Calculated properties

PBEsol run on In7N3Sb4 (space group R3) finished: atomic volume = 24.2 Å³/atom
HISS run on ScFeGa5 (space group P4/mmm) finished: atomic volume = 15.7 Å³/atom
MACE-MPA-0 (machine-learned potential) run on MnFe2Co3 (space group P4/mmm) finished: atomic volume = 11.7 Å³/atom
r2SCAN run on Pd3Cu (space group Pmmm) finished: atomic volume = 14.2 Å³/atom
PBEsol run on MoRh2Cu (space group I4/mmm) (remark: doubtful: it relaxed to a cell whose proportions differ from the given one's by over 8%) finished: atomic volume = 13.4 Å³/atom
PBEsol run on CdCu (space group P4/mmm) finished: atomic volume = 15.3 Å³/atom
r2SCAN run on Rb3InI4 (space group Cmmm) finished: atomic volume = 48.7 Å³/atom
PBEsol run on NiMgZn5 (space group P4/mmm) finished: atomic volume = 15.0 Å³/atom
HSE06 run on Hf2SnC MAX phase (space group P6_3/mmc) finished: atomic volume = 17.3 Å³/atom
r2SCAN run on AlSb (space group F-43m), -3.6% biaxial strain in the (001) plane finished: atomic volume = 28.4 Å³/atom [experimental value: unstrained AlSb (F-43m): volume 28.86 Å³/atom (diffraction)]
r2SCAN run on Mg3ZnO4 (space group R-3m), +1.6% [1-100] uniaxial strain finished: atomic volume = 9.5 Å³/atom
LDA run on W2Al (space group I4/mcm) finished: atomic volume = 14.8 Å³/atom
r2SCAN+D3(BJ) run on S (space group P3221) finished: atomic volume = 24.0 Å³/atom [experimental value: S (Fddd): volume 25.52 Å³/atom (diffraction)]
LDA run on Ba2LuTaO6 (space group Fm-3m) finished: atomic volume = 14.2 Å³/atom
PET-OMat-S (machine-learned potential) run on InAlPSb (space group Pmc2_1) finished: atomic volume = 27.9 Å³/atom
PET-MAD-S 1.6+D3(BJ) (machine-learned potential) run on SrHfO3 (space group Cmcm), -2% (001) biaxial strain finished: atomic volume = 13.2 Å³/atom
PET-OMat-S (machine-learned potential) run on Al6PAs2Sb3 (space group P3m1), -0.75% (0001) biaxial strain finished: atomic volume = 26.0 Å³/atom
r2SCAN-L run on PtSiP2 (space group P-4m2) finished: atomic volume = 18.4 Å³/atom
PBEsol run on Sc2NbB6 (space group P6/mmm) finished: atomic volume = 9.4 Å³/atom
rMS-RPBEl run on Al2O3 (space group R3m), -1.2% (10-10) biaxial strain finished: atomic volume = 9.2 Å³/atom [experimental value: unstrained Al2O3 (R-3c): volume 8.47 Å³/atom (diffraction)]
PET-OMAD-S (machine-learned potential) run on SnGeO4 (space group I-4m2), under 10 GPa pressure finished: atomic volume = 11.5 Å³/atom
HSE06 run on Mg2TaAlB8 (space group P6/mmm) finished: atomic volume = 9.1 Å³/atom
rigid-ion Morse (force field) run on GeSiO4 (space group Cmmm), -0.8% biaxial strain in the (010) plane finished: atomic volume = 8.8 Å³/atom
PBEsol run on RuRhPt4Al6 (space group I4/mmm) finished: atomic volume = 14.0 Å³/atom
r2SCAN run on Mo5RuPtAl (space group Pmm2) finished: atomic volume = 15.1 Å³/atom
r2SCAN run on Ba2AuCu (space group R3m), -1.2% [1-100] uniaxial strain finished: atomic volume = 38.2 Å³/atom
PBEsol run on AgAuSn8 (space group C222), +2% biaxial strain in the (100) plane finished: atomic volume = 25.5 Å³/atom
r2SCAN run on BaSrHf2O6 (space group R3), under 10 GPa pressure finished: atomic volume = 14.3 Å³/atom
AM05 run on ZrNi2Si2 (space group I4/mmm) finished: atomic volume = 13.4 Å³/atom [experimental value: volume 13.61 Å³/atom (diffraction)]
r2SCAN run on YSc3Al4Si4 (space group Cm) finished: atomic volume = 17.8 Å³/atom
PET-OMat-S (machine-learned potential) run on Ag3Sb (space group Pmmn) finished: atomic volume = 19.8 Å³/atom [experimental value: volume 19.03 Å³/atom (diffraction)]
r2SCAN run on ScInW2N6 (space group Pm), -3% (100) biaxial strain finished: atomic volume = 13.8 Å³/atom